| formula | space group | system | expt. | method | remark | result |
|---|---|---|---|---|---|---|
| Ni4Cr | I4/m | using the NbNi4 cell parameters | - | DFT-PBEsol | doubtful | magnetic moment 0.07 Bohr magnetons per atom |
| AuYNa2Cl6 | Fm-3m | at 6 gigapascals | - | optB88-vdW | - | electron effective mass 0.43 mₑ |
| Sr2ZrHfO6 | Pmm2 | - | - | MACE-MPA-0 (machine-learned potential) | without LO-TO splitting | highest Γ-point phonon frequency 780 cm⁻¹ |
| SnGeSi4 | Cm | ε_[100] = +2.4%, uniaxial | - | MACE-MPA-0 (machine-learned potential) | - | volume 25.1 Å^3/atom |
| ScInAl2N4 | P3m1 | -3% biaxial strain in the (10-10) plane | - | DFT-PBEsol | - | volume 12.2 Å^3/atom |
| GaYAs2 | P3m1 | at 4 gigapascals | - | PBE+rVV10L | - | theoretical energy band gap 0.39 eV |
| MnNiSSe | R3m | - | - | DFT-PBEsol | - | mass per unit volume 6.362 g/cm3; mean nearest-neighbour distance 2.352 Å; lattice parameter a 3.491 Å; lattice parameter c 16.66 Å; average nearest-neighbor distance at the 6-coordinate Ni site 2.447 Å |
| NiAs-type NiTe | - | - | volume 18.15 Å³/atom (diffraction) | PET-OMat-S (machine-learned potential) | - | volume 18.4 Å^3/atom |
| AlGa3N2P2 | P3m1 | biaxial ε∥ = -1%, (11-20) plane | - | PET-OMat-S (machine-learned potential) | - | volume 15.8 Å^3/atom |
| AuSrAs | P63/mmc | - | - | DFT-PBE | - | lattice parameter a 4.525 Å; lattice parameter c 8.606 Å; mass per unit volume 7.825 g/cm3; mean nearest-neighbour distance 2.870 Å; shortest Sr–X distance (X in the first shell) 3.384 Å; largest Sr–ligand distance in the first coordination shell 3.384 Å |
| Ti2Cl3I3 | Pm | +1.5% uniaxial strain along [010] | - | vdW-DF-cx | - | largest local magnetic moment (spin contribution) 0.001 μ_B; elastic strain energy 0.964 meV/atom; uniaxial tensile stress (negative in compression) 0.871 GPa |
| In2Bi2Te3 | R-3m | - | - | PBE+D3(BJ) | - | mass per unit volume 7.822 g/cm3; mean nearest-neighbour distance 3.000 Å; lattice parameter a 4.325 Å; lattice parameter c 40.51 Å; average nearest-neighbor distance at the 6-coordinate In site 3.034 Å |
| GaAlAg2Se4 | Aem2 | - | - | SevenNet-l3i5 (machine-learned potential) | - | bulk modulus B 48 GPa |
| B4P2AsSb | Cm | - | - | PET-MAD-S 1.6 (machine-learned potential) | - | volume 13.7 Å^3/atom |
| Bi2As4Se6Te3 | - | sheet | - | DFT-r2SCAN | - | conduction band minimum below the vacuum level 4.89 eV |
| Dy2Fe11Co6B3 | R-3m | - | - | DFT-PBE | - | lattice parameter a 8.667 Å; lattice parameter c 12.43 Å |